First-principles data

[hybrid DFT (HSE06)] Ir4SiGe [Pmn21, #31], +3.6% shear strain between [100] and [001]: density of states within about 0.4 eV of the Fermi energy = 0.345 states/eV per atom, strain-induced change in total energy = 6.769 meV atom⁻¹, shear stress component = 4.402 GPa
[GAM] ZrMoSn2S8 [C2/m, #12], +1.2% uniaxial strain along [100]: density of states within about 0.4 eV of the Fermi energy = 0.469 states/eV per atom
[r2SCAN+rVV10] Sr2NiO3F [P4/nmm, #129]: density of states within about 0.4 eV of the Fermi energy = 0.218 states/eV per atom, spin polarisation near the Fermi level = 54.72 %, maximum atom-resolved spin moment = 0.872 μB
[r2SCAN+D3(BJ)] TaPt3Se8 [C2/m, #12], -1.6% uniaxial strain along [001]: density of states within about 0.4 eV of the Fermi energy = 0.255 states/eV per atom, strain-induced change in total energy = 1.807 meV atom⁻¹, axial stress under uniaxial loading (tensile positive) = -1.656 GPa
[HSE06+D3(BJ)] TaNb2MoS8 [Pmm2, #25]: density of states within about 0.4 eV of the Fermi energy = 0.370 states/eV per atom
[DFT-PBEsol] NbCo2 [P63/mmc, #194], +1.6% biaxial strain in the (0001) plane: density of states within about 0.4 eV of the Fermi energy = 1.454 states/eV per atom, spin polarisation near the Fermi level = -8.17 %, maximum atom-resolved spin moment = 0.906 μB, strain-induced change in total energy = 7.647 meV atom⁻¹, average in-plane normal stress (+ tensile, − compressive) = 6.424 GPa
[hybrid DFT (HSE06)] GdCo2Ge2 [I4/mmm, #139]: density of states within about 0.4 eV of the Fermi energy = 0.253 states/eV per atom, maximum atom-resolved spin moment = 7.162 μB
[DFT-PBEsol] Ca2V2Ni11Pd [I4/mmm, #139]: density of states within about 0.4 eV of the Fermi energy = 0.903 states/eV per atom
[rMS-RPBEl] Ta4Cr3C7 [R3, #146], spins parallel: density of states within about 0.4 eV of the Fermi energy = 0.337 states/eV per atom, spin polarisation near the Fermi level = 25.72 %, maximum atom-resolved spin moment = 2.264 μB
[BEEF-vdW] Cu2SnSiBr12 [P-1]: density of states within about 0.4 eV of the Fermi energy = 0.368 states/eV per atom
[DFT (r2SCAN)] Pd3Au8 [C2/m, #12]: density of states within about 0.4 eV of the Fermi energy = 0.281 states/eV per atom
[DFT (r2SCAN)] Sr4Au2O [P21/m, #11]: density of states within about 0.4 eV of the Fermi energy = 0.456 states/eV per atom
[MVS] RuPt [Pmma, #51], on the lattice of FePt: density of states within about 0.4 eV of the Fermi energy = 1.296 states/eV per atom
[DFT-PBEsol] Cu4O3 [I41/amd, #141], -0.8% biaxial strain in the (110) plane: density of states within about 0.4 eV of the Fermi energy = 0.442 states/eV per atom, spin polarisation near the Fermi level = 3.23 %, maximum atom-resolved spin moment = 0.258 μB [expt.: unstrained Cu4O3 (I41/amd): ordered moment 0.46 μB (single crystal, for Cu, single-crystal neutron diffraction)]
[rev-vdW-DF2] CuAgGe4N6 [Amm2]: density of states within about 0.4 eV of the Fermi energy = 0.403 states/eV per atom
[DFT-PBEsol] In2AlAs3 [Cmcm, #63], on the lattice of In2AlSb3: density of states within about 0.4 eV of the Fermi energy = 0.525 states/eV per atom